Computed values

At the LDA level, RbAgC2 (P4/mmm) shows a V/N of 24.6 Å^3/atom. In the lab, SrAl2O4 (P21) at ambient pressure shows a volume of 13.71 Å³/atom (diffraction). According to vdW-DF3-opt1, strontium monoaluminate (Pnma) (under 2.5 GPa) has a V/N of 10.1 Å^3/atom. When Li2AgIn (F-43m) is measured, the volume is 17.74 Å³/atom (diffraction). According to HISS, Li2AgIn (F-43m) has a V/N of 17.8 Å^3/atom. At the HSE06 level, TaNb2Mo2Rh (I4mm) (under 16 GPa) shows a V/N of 15.3 Å^3/atom. At the vdW-DF2 level, ordered WS1.5Te0.5 (P3m1) (-2% strain applied along the [11-20] axis) shows a V/N of 22.1 Å^3/atom. According to PBEsol, V3Ag2 (Fmmm) has a V/N of 14.5 Å^3/atom. At the r²SCAN level, Al3B2N5 (R3m) shows a V/N of 8.7 Å^3/atom. At the LDA level, BAl4Sb5 (I-4) shows a V/N of 26.2 Å^3/atom. As measured, HgSe (F-43m) has a volume of 28.07 Å³/atom (diffraction). At the vdW-DF3-opt2 level, HgSe (P42/mnm) shows a V/N of 31.5 Å^3/atom. According to HSE06+D3(BJ), HfSnPt2Se8 (P2/m) (+2.4% uniaxial strain along [100]) has a V/N of 22.2 Å^3/atom. At the WC level, discandium carbide (P-3m1) (+1% (0001) biaxial strain) shows a V/N of 17.9 Å^3/atom. At the PET-MAD-S 1.6 (machine-learned potential) level, AgTaWMo (Pmmm) shows a V/N of 16.4 Å^3/atom. At the vdW-DF3-opt2 level, LaYInGa (P4mm) shows a V/N of 26.0 Å^3/atom. At the LDA level, YScCu2Ge2 (P3m1) shows a V/N of 16.5 Å^3/atom. According to PET-MAD-S 1.6 (machine-learned potential), CaAg4P2 (Cmmm) has a V/N of 18.5 Å^3/atom. According to PET-OMAD-S+D3(BJ) (machine-learned potential), Mg2Al2Se3Te2 (P-3m1) has a V/N of 24.4 Å^3/atom. According to SCAN+rVV10, Be3ZnTe4 (P-43m) has a V/N of 23.7 Å^3/atom. According to r²SCAN, KInO2 (P6_3/mmc) has a V/N of 14.5 Å^3/atom. According to rev-vdW-DF2, GaAsS4 (I-4) (at 4.5 GPa) has a V/N of 20.5 Å^3/atom. At the MACE-MPA-0 (machine-learned potential) level, BeCdSe2 (Pna21) shows a V/N of 22.9 Å^3/atom. According to r²SCAN+D3(BJ), beryllium monosulfide (P-3m1) has a V/N of 15.6 Å^3/atom. According to r²SCAN, MgCd2ZnTe4 (Pmm2) has a V/N of 33.1 Å^3/atom. At the TPSS level, Ga3AlAsBi3 (Pmm2) shows a V/N of 30.2 Å^3/atom. According to HSE06, CaRu2GeAs (I4mm) (-0.5% (100) biaxial strain) has a V/N of 17.7 Å^3/atom. According to r²SCAN+rVV10, Pd2RhIn3 (P-3m1) has a V/N of 16.9 Å^3/atom. In the lab, unstrained Ba2LaRuO6 (P-1) shows a volume of 15.59 Å³/atom (diffraction). At the HISS level, Ba2LaRuO6 (R-3) (+2% strain applied along the [11-20] axis) (remark: not the ground state) shows a V/N of 15.5 Å^3/atom. According to MS-B86bl, Cu2IrHg (P4/mmm) has a V/N of 14.2 Å^3/atom. According to MACE-MPA-0 (machine-learned potential), Ga3N2As (P3m1) has a V/N of 14.9 Å^3/atom. According to r²SCAN, BaP (C2/m) has a V/N of 31.1 Å^3/atom. At the WC level, Cu2NiO2 (P-3m1) shows a V/N of 9.7 Å^3/atom. According to r²SCAN, Al4BP5 (R3m) has a V/N of 18.9 Å^3/atom. At the PET-OMat-S (machine-learned potential) level, Sn2CAs4 (Aea2) shows a V/N of 28.6 Å^3/atom.